{"formula": "Zn2STe", "sg": "R3m", "case": "+0.75% uniaxial strain along [0001]", "xc": "HSE06", "theoretical energy band gap [eV]": 1.2, "lab value": "unstrained ZnS0.5Te0.5 (alloy): band gap = 2.36 eV"}
{"formula": "MoTe2", "case": "sheet", "xc": "PBEsol", "theoretical energy band gap [eV]": 1.2}
{"formula": "O2-LiCoO2", "sg": "P63mc", "xc": "GW (G0W0@PBE)", "theoretical energy band gap [eV]": 2.1}
{"formula": "ZnPTe3", "sg": "No. 148", "xc": "HSE03", "theoretical energy band gap [eV]": 1.1}
{"formula": "alpha-KHF2", "case": "ε_[100] = +1.5%, uniaxial", "xc": "PBE", "theoretical energy band gap [eV]": 6.9}
{"formula": "Pb2SnTiO6 (lead tin titanium oxide)", "sg": "No. 160", "case": "ε_[0001] = +1.6%, uniaxial", "xc": "PBE", "theoretical energy band gap [eV]": 2.5}
{"formula": "Al2Te3 (aluminum telluride)", "sg": "No. 146", "xc": "HSE03", "theoretical energy band gap [eV]": 1.2, "lab value": "Al2Te3 (phase not stated): band gap = 2.4 eV"}
{"formula": "In4GaAlP6 (indium gallium aluminum phosphide)", "sg": "No. 6", "case": "uniaxial ε_[100] = +3%, ε⊥ = 0", "xc": "PBE", "theoretical energy band gap [eV]": 0.6}
{"formula": "TiNb2CN2", "sg": "No. 107", "xc": "LDA", "theoretical energy band gap [eV]": 0.0}
{"formula": "Ge4SeS3", "sg": "Pm", "xc": "PBE", "theoretical energy band gap [eV]": 0.3}
{"formula": "ZrSe2 (zirconium selenide)", "case": "sheet", "xc": "PBE+SOC", "theoretical energy band gap [eV]": 0.2}
{"formula": "intermetallic TiCu", "sg": "No. 166", "xc": "PBEsol", "theoretical energy band gap [eV]": 0.0}
{"formula": "KLaHfTiO6", "sg": "No. 216", "case": "at a pressure of 4 GPa", "xc": "HSE03", "theoretical energy band gap [eV]": 3.6}
{"formula": "Ca3AsSb", "sg": "Pmm2", "xc": "GW (G0W0@PBE)", "theoretical energy band gap [eV]": 1.5}
{"formula": "InGaN2 (indium gallium nitride)", "sg": "No. 115", "xc": "GW (G0W0@PBE)", "theoretical energy band gap [eV]": 0.9, "lab value": "In0.5Ga0.5N (alloy, wurtzite, P63mc): band gap = 1.75 eV (film, 295 K, optical absorption)"}
{"formula": "CdSnO2 (cadmium tin oxide)", "sg": "No. 99", "case": "at a pressure of 3 GPa", "xc": "LDA (VWN)", "theoretical energy band gap [eV]": 0.2}